W4Nb (I4/m); HSE06; single-crystal elastic constant C33: 523.4 GPa; single-crystal elastic constant C44: 122.7 GPa; Poisson's ratio ν_H in the Hill approximation: 0.298; v_L (polycrystal): 5.328 km/s; polycrystalline transverse sound velocity: 2.859 km/s; θ_D^el: 376.1 K
MnFePt4Ga2 (P4/mmm); r2SCAN; enthalpy of formation: -0.59 eV per atom
TaSrNO2 (Ima2); CAM-B3LYP; calculated smallest direct gap: 4.511 eV; vs expt.: TaSrNO2 (tetragonal perovskite, I4/mcm): band gap 2.1 eV (powder, diffuse reflectance)
Pb3Al2La2Ge (P3m1), +0.8% uniaxial strain parallel to [11-20]; WC; calculated energy gap: 0.00 eV